DFT (PBEsol) run on Ca2CuFeO4 (P4/mmm), +2.4% biaxial strain in the (001) plane finished: atomic volume = 12.0 A^3/atom
DFT (PBE) run on Ag2CuSn intermetallic (#31), at 12 GPa finished: atomic volume = 16.3 A^3/atom
DFT (PBEsol) run on hafnium tin oxide HfSn3O8 (#42), at 3 GPa finished: atomic volume = 28.3 A^3/atom
DFT-LDA run on zirconium titanium vanadium nitride ZrTiV2N4 (#10), +2.4% biaxial strain in the (001) plane (remark: doubtful) finished: atomic volume = 9.6 A^3/atom
MACE-MPA-0 (machine-learned potential) run on rutile MnO2, +1% uniaxial strain along [001] finished: atomic volume = 9.8 A^3/atom; vs observed: unstrained MnO2 (P42/mnm): volume 9.26 Å³/atom (diffraction)
DFT (PBEsol) run on marcasite-type FeP2 (Pnnm) finished: atomic volume = 12.3 A^3/atom
DFT (PBEsol) run on SnHf2SiO8 (#71) finished: atomic volume = 11.1 A^3/atom
DFT (PBEsol) run on lithium cobalt titanium oxide Li2CoTiO4 (#10) finished: atomic volume = 8.5 A^3/atom